Simulation summary

Zn$_7$HgTe$_8$ (P3m1) was studied in RS-DDH, where its calculated min. direct gap equals 1.312 eV.
Within r2SCAN, Mg3Hf2TiIr3Al3 (Imm2) (remark: doubtful) is found to have a harmonic mean of the directional hole effective masses of 0.681 m0.
AgAlS2 (P3m1) (-0.5% biaxial strain in the (10-10) plane) was studied in PBEsol, where its average volume per atom equals 17.8 Å^3/atom. Measurements on unstrained AgAlS2 (P3m1) find a volume of 18.14 Å³/atom (diffraction).
Within Stillinger-Weber (force field), ZnCd$_3$Se$_3$Te (Pm) (-2.4% (010) biaxial strain) is found to have a minimum optical phonon frequency ω$_{min}$ at the Γ point (imaginary modes negative) of 68.32 cm⁻¹.
In$_3$Sc$_4$N$_7$ (R$\bar{3}$m) was studied in PBEsol, where its incompressibility equals 199 GPa.
Y$_2$TeSeF$_2$ (C2/m) was studied in MACE-MPA-0 (machine-learned potential), where its average volume per atom equals 23.6 Å^3/atom.
Within GFN1-xTB (tight binding), AlB$_4$N$_5$ (R3m) is found to have an electron effective mass m* of 2.52 m0.
Mg$_2$PbSnSeTe$_3$ (Pm) was studied in HSE06, where its average volume per atom equals 33.4 Å^3/atom.
Within r2SCAN, MoVTi$_6$C$_4$ (R3m) is found to have a ΔH$_f$ of -0.67 eV per atom.
Mg$_2$OS (Pmmn) (at 6 GPa) was studied in HSE06, where its calculated energy gap equals 4.31 eV.
Within MS2, Ir$_2$Mo$_5$Ta (P$\bar{4}$m2) is found to have a density of states within about 0.2 eV of the Fermi energy of 1.071 states/eV per atom.
AlGa$_2$Mn$_3$ (Cmmm) was studied in LDA, where its magnetic moment equals 1.20 Bohr magnetons per atom.
Within r2SCAN, Al$_2$Ru$_2$La (I4/mmm) is found to have a density of 6.852 g/cc, a mean nearest-neighbour distance of 2.610 angstrom, a lattice constant a of 4.509 angstrom, a length of lattice vector c of 9.418 angstrom and an average nearest-neighbor distance at the 5-coordinate Al site of 2.518 angstrom.
Within DSH, hexagonal dilithium peroxide (P6$_3$/mmc) is found to have a calculated energy gap of 7.13 eV. When it is measured, the optical gap is 3.0 eV (powder, 295 K, UV/Vis diffuse reflectance).
Within PBEsol, double perovskite strontium aluminum tantalate (Fm$\bar{3}$m) is found to have a ΔH$_f$ of -3.18 eV per atom.
Within r2SCAN, CuFr$_5$O$_2$Po (P4/mmm) (ε_[110] = +1%, uniaxial) is found to have a minimum optical phonon frequency ω$_{min}$ at the Γ point (imaginary modes negative) of 26.06 cm⁻¹.
Within OFR2, SnCdPb$_2$S$_4$ (R3m) (remark: doubtful) is found to have an electron effective mass m* of 0.19 m0.
Within rev-vdW-DF2, 2H-tungsten disulphide (-1% (0001) biaxial strain) (remark: without LO-TO splitting) is found to have an ω$_{max}$(Γ) of 435 cm⁻¹. In experiments on unstrained WS2 (P63/mmc), the highest zone-centre phonon is 438.3 cm⁻¹ (powder, 300 K, infrared reflectance).
Ba3W2N6 (I4/mmm) was studied in PBEsol, where its elastic stiffness coefficient c$_{33}$ equals 145.3 GPa, its elastic stiffness coefficient c$_{44}$ equals 35.73 GPa, its ν$_{VRH}$ equals 0.287, its aggregate compressional wave velocity V$_P$ equals 4.922 km/s, its transverse sound velocity v$_t$ of the polycrystalline aggregate equals 2.692 km/s and its θ$_D$^el equals 352.8 K.
tungsten(IV) oxide (WO$_2$) (C2/c) was studied in HSE06+D3(BJ), where its density of states within about 0.2 eV of the Fermi energy equals 0.200 states/eV per atom.
Pb$_2$ScNaO$_6$ (R3) (+0.5% (10$\bar{1}$0) biaxial strain) was studied in r2SCAN (remark: without LO-TO splitting), where its ω$_{max}$(Γ) equals 584 cm⁻¹.
Al$_4$N$_3$P (P3m1) (fixed Ga$_4$N$_3$P cell) was studied in r2SCAN, where its density of states within about 0.2 eV of the Fermi energy equals 0.040 states/eV per atom.
Within MACE-MPA-0 (machine-learned potential), Bi$_4$As$_2$Se$_3$O (Cm) is found to have an incompressibility of 29 GPa.
TiTa2Nb3C3 (R3) was studied in PBEsol, where its density of states within about 0.2 eV of the Fermi energy equals 0.602 states/eV per atom.
Within PBEsol, Ni$_6$GeSi$_2$ (P$\bar{6}$2m) (remark: without LO-TO splitting) is found to have an ω$_{max}$(Γ) of 397 cm⁻¹.
InMg$_2$N (R$\bar{3}$m) was studied in HSE06, where its calculated energy gap equals 0.00 eV.
LuNaSe$_2$ (R$\bar{3}$m) was studied in r2SCAN50, where its calculated energy gap equals 5.17 eV.
MgCa$_2$SrO$_4$ (Cmmm) was studied in PBEsol, where its incompressibility equals 114 GPa.
Within HSE06, tristrontium diarsenide (Sr$_3$As$_2$) (P$\bar{3}$m1) (remark: doubtful: it relaxed to a cell whose proportions differ from the given one's by over 8%) is found to have a harmonic mean of the directional hole effective masses of 0.450 m0.
Within WC, TlZnCsCl$_4$ (I4mm) is found to have an electron effective mass m* of 0.73 m0.
Within MACE-MPA-0 (machine-learned potential), Sr₂ScRuO₆ (Fm3̄m) (on the lattice of Ba2ScRuO6) is found to have a minimum optical phonon frequency ω$_{min}$ at the Γ point (imaginary modes negative) of -106.4 cm⁻¹.
Within SOGGA11-X, V$_2$MgS$_6$ (C2/m) ((001) plane strained biaxially by +3%, remaining dimensions unchanged) is found to have a calculated energy gap of 3.20 eV.